First-principles data

compound; symmetry; system; method; remark; result; experimental value
Na14Cu7Ti5Sn2O28; No. 10; -; r²SCAN+U; -; lowest optical vibration at Γ 50 cm⁻¹; -
ZnSb2O6; P42/mnm; -; HSE06; -; "calculated least direct gap 2.85 eV; density 6.62 g/cm³; energy above competing phases -117 meV/atom"; band gap = 3.31 eV (single crystal, 295 K, UV-vis absorption edge), density = 6.73 g/cm³ (ordoñezite, calculated from X-ray cell)
Li15Mg9Pd11AgSn12; P3m1; -; r²SCAN+rVV10; -; "share of sunlight that a flat surface absorbs 34 %; transmittance of daylight through a film 10 nm thick 74 %; plasmonic quality −ε1/ε2 at 633 nm 1.34; reflectance at 633 nm 57 %; contrast of the reflectance between polarisations at 633 nm 2 points; redness a* less yellowness b* 57"; -
Li2Ti3Pt2AuIn3; No. 119; (102) surface plane; r2SCAN; may be polar; surface energy 1.59 J/m²; -
RbGeI3; No. 160; -; r2SCAN; -; electronic permittivity by r2SCAN 2.43; -
Nb3Mo4; R-3m; (11-26) surface; r2SCAN; -; surface energy 3.19 J/m²; -
TiSe5; No. 63; -; r²SCAN+D4; -; volume 24.6 Å³ per atom; -
CuMn3Se4; No. 215; -; r2SCAN; -; "density 4.75 g/cm³; cohesive energy 3.68 eV/atom; states at Fermi level 0.311 per eV per atom"; -
MgIr2Se2S2; No. 74; temperature: 300; Boltzmann equation in PET-MAD, on a structure that the potential relaxed and DFT didn't; -; "mean lattice thermal conductivity at 300 K by the Boltzmann equation in a learned potential 17.06 W/(m K); lattice thermal conductivity in its best direction at 300 K by the Boltzmann equation in a learned potential 18.52 W/(m K); lattice thermal conductivity in its worst direction at 300 K by the Boltzmann equation in a learned potential 16.28 W/(m K); ratio of the best direction's lattice thermal conductivity to the worst's at 300 K by the Boltzmann equation in a learned potential 1.14; mean lattice thermal conductivity with one isotope of each element at 300 K by the Boltzmann equation in a learned potential 17.37 W/(m K); mean width of the phonons, as a share of their frequency, at 300 K by the Boltzmann equation in a learned potential 0.51 %"; -
MgZrOsSn; No. 216; -; r2SCAN; -; magnetic moment 0.00 μB per atom; -
MgGaAl4; No. 63; -; optB86b-vdW; -; magnetic moment 0.00 μB per atom; -
ordered Hg0.5Cd0.5I2; No. 2; -; r2SCAN; -; magnetic moment 0.00 μB per atom; -
Na7Ca2Pd; No. 123; -; r2SCAN; -; "density 1.68 g/cm³; energy above competing phases 26 meV/atom; cohesive energy 1.72 eV/atom; states at Fermi level 0.46 per eV per atom"; -
NdZn5; No. 191; -; r2SCAN; -; "shear modulus 46 GPa; Young's modulus 117 GPa"; -
BaLa3SbSi3O13; No. 4; temperature: 300; HSE06; -; lattice thermal conductivity along c at 300 K by the Boltzmann equation in HSE06 0.80 W/(m K); -
LaHfN2; No. 166; -; r2SCAN; -; volume 14.3 Å³ per atom; -
KZnAlAs2; No. 156; wavelength: 630, thickness: 600, diameter: 10, bias: 0.5, gap: HSE06, bands: semilocal; HSE06, with r²SCAN's spin-orbit correction; -; calculated band gap in the photodiode 1.24 eV; -
NaCu3TiSe4; No. 8; -; r2SCAN; -; lattice thermal conductivity in its best direction at 300 K by the Boltzmann equation in r2SCAN 1.78 W/(m K); -
BeTaBO5; No. 14; -; HSE06; -; calculated band gap 4.34 eV; -
AlGe2S4; No. 227; -; r²SCAN+rVV10; -; bulk modulus 72 GPa; -
DyCo2B2; No. 139; (116) surface plane, spin-unpolarized; r2SCAN; -; surface energy 2.33 J/m²; -
LaIn14As; No. 123; -; r²SCAN+rVV10; -; "width of the hyperbolic range of photon energy 0.00 eV; chroma C* 1; lightness L* 95; redness a* -1; yellowness b* 1; least plasma energy over polarisations 1.91 eV"; -
ZnMoO2; No. 131; -; r²SCAN+U; -; magnetic moment 0.00 μB per atom; -
TlCuO; No. 15; -; r²SCANh; -; formation energy -0.59 eV per atom; -
Au4CdP12; No. 14; -; r2SCAN; -; formation energy -0.08 eV per atom; -
cubic ZrOS; -; temperature: 300; Boltzmann equation in r²SCAN; -; "mean lattice thermal conductivity in r2SCAN at 300 K 9.3 W/(m K); lattice thermal conductivity in its worst direction at 300 K by the Boltzmann equation in r2SCAN 9.27 W/(m K); ratio of the best direction's lattice thermal conductivity to the worst's at 300 K by the Boltzmann equation in r2SCAN 1.00; mean width of the phonons, as a share of their frequency, at 300 K by the Boltzmann equation in r2SCAN 0.75 %; share of the lattice thermal conductivity that is tunnelling between modes at 300 K by the Boltzmann equation in r2SCAN 1.95 %"; -
Hg3Cd3In; I4mm; -; r2SCAN; -; magnetic moment 0.00 μB per atom; -
In5SbTe4; I4/mmm; start: r²SCAN; G₀W₀@r²SCAN; -; "lifetime of electrons at 2 eV by G0W0 11.6 fs; inelastic mean free path of electrons at 2 eV by G0W0 7.0 nm; lifetime of holes at 2 eV by G0W0 9.0 fs; inelastic mean free path of holes at 2 eV by G0W0 5.9 nm; inelastic mean free path of electrons at 5 eV by G0W0 2.2 nm"; -
PdPt4S5; No. 84; temperature: 300; r2SCAN; -; lattice thermal conductivity along c at 300 K by the Boltzmann equation in r2SCAN 42.37 W/(m K); -
TiS3; No. 11; -; HSE06; -; "least vertical distance from the electrons' band to the next, near its edge, in HSE06, up to 5 eV 0.43 eV; limited density-of-states mass of the electrons in HSE06 0.98 mₑ"; -
GeSe; No. 186; -; HSEsol; -; formation energy -0.14 eV per atom; GeSe (Pnma): formation enthalpy = -50.3 kJ/mol (298.15 K)
RaPo; No. 225; -; r2SCAN; -; "shear modulus 15 GPa; Young's modulus 37 GPa"; -